DFT results

rhombohedral AgCuBr2 [R3m, #160] by PET-OMAD-S (machine-learned potential) => formation energy -0.32 eV per atom
MgCdZnO3 [Cm] by SevenNet-0+D3(BJ) (machine-learned potential) => formation energy -1.73 eV per atom
Na2Te [Fm-3m] by revPBE (remark: doubtful: it includes the strain energy of another functional's geometry) => formation energy -0.91 eV per atom; vs measured: formation enthalpy -343.2 kJ/mol
wurtzite AlP by PET-MAD-S 1.6+D3(BJ) (machine-learned potential) => formation energy -0.71 eV per atom; vs measured: AlP (F-43m): formation enthalpy -39.8 kcal/mol (298 K)
hexagonal Pd2Si [P-62m, #189] by revPBE (remark: doubtful: it includes the strain energy of another functional's geometry) => formation energy -0.63 eV per atom; vs measured: formation enthalpy -240 kJ/mol (298 K)
monoclinic AlGaSbAs [Cm, #8] by PBE => formation energy -0.28 eV per atom
hexagonal ordered Zr0.5Ti0.5N [P-6m2, #187] by PBE (remark: doubtful: it includes the strain energy of another functional's geometry) => formation energy -1.61 eV per atom
2H-CoBaO3 [P63/mmc, #194] by AM05 (remark: doubtful: it includes the strain energy of another functional's geometry) => formation energy -1.97 eV per atom
rhombohedral BiNaS2 [R-3m, #166] by revPBE+D3(BJ) (remark: doubtful: it includes the strain energy of another functional's geometry) => formation energy -0.95 eV per atom
Al7AsSb6 [R3m] by LDA => formation energy -0.22 eV per atom
monoclinic NbTaLiNaO6 [C2, #5] by RPBE (remark: doubtful: it includes the strain energy of another functional's geometry) => formation energy -2.47 eV per atom
rhombohedral AlGaO3 [R3m, #160] by r2SCAN+D3(BJ) (remark: doubtful: it includes the strain energy of another functional's geometry) => formation energy -2.58 eV per atom
AlNiNa2F7 weberite by PBEsol => formation energy -2.78 eV per atom
monoclinic ordered PtGe0.5Si0.5 [Cm, #8] by r²SCAN (remark: doubtful: it includes the strain energy of another functional's geometry) => formation energy -0.56 eV per atom
tetragonal Rb2KCsI2Br2 [I-4m2, #119] by MS2 (remark: doubtful: it includes the strain energy of another functional's geometry) => formation energy -1.79 eV per atom
Cd3HgS3Se [P3m1] by PBE (remark: doubtful: it includes the strain energy of another functional's geometry) => formation energy -0.51 eV per atom
monoclinic AlGa3In2As6 [Cm, #8] by MACE-MPA-0 (machine-learned potential) => formation energy -0.32 eV per atom
kyanite (Al2SiO5) [P-1] by PBEsol => formation energy -3.05 eV per atom; vs measured: formation enthalpy -2594 kJ/mol (298 K, NIST-JANAF thermochemical tables)
Janus SnSSe, two-dimensional (2D) nanosheet, 1-layer by LDA (remark: doubtful: it includes the strain energy of another functional's geometry) => formation energy -0.36 eV per atom
chalcopyrite InCuTe2 by PBEsol+D3 => formation energy -0.12 eV per atom; vs measured: formation enthalpy -107.1 kJ/mol
orthorhombic MoTi [Cmmm, #65] by PBE => formation energy -0.07 eV per atom
rhombohedral GaScF6 [R-3, #148] by SCAN (remark: doubtful: it includes the strain energy of another functional's geometry) => formation energy -3.56 eV per atom
hexagonal Nb5TaN6 [P-6m2, #187] by optB88-vdW (remark: doubtful: it includes the strain energy of another functional's geometry) => formation energy -1.33 eV per atom
trigonal ZnHgSeTe [P3m1, #156] by PBE+D3 (remark: doubtful: it includes the strain energy of another functional's geometry) => formation energy -0.28 eV per atom
Ti3VO8 [Cm] by PBEsol => formation energy -2.93 eV per atom
hexagonal ZrS2 [P63mc, #186], two-dimensional (2D) nanosheet, 1-layer by r2SCAN+rVV10 (remark: doubtful: it includes the strain energy of another functional's geometry) => formation energy -1.79 eV per atom
InGaAlAs3 [P63mc] by PBEsol+D3(BJ) (remark: doubtful: it includes the strain energy of another functional's geometry) => formation energy -0.21 eV per atom
SiGe3O8 [C2] by MACE-MPA-0 (machine-learned potential) => formation energy -2.08 eV per atom
monoclinic HgPBr [Cm, #8] by LDA (remark: doubtful: it includes the strain energy of another functional's geometry) => formation energy -0.13 eV per atom
monoclinic W2ZnCdO8 [P2, #3] by PBE (remark: doubtful: it includes the strain energy of another functional's geometry) => formation energy -1.87 eV per atom
CoFe [P-6m2] by PBE (remark: doubtful) => formation energy 0.15 eV per atom
SnGeS2Se2 [C2/m], sheet, 1 layer by rev-vdW-DF2 => formation energy -0.21 eV per atom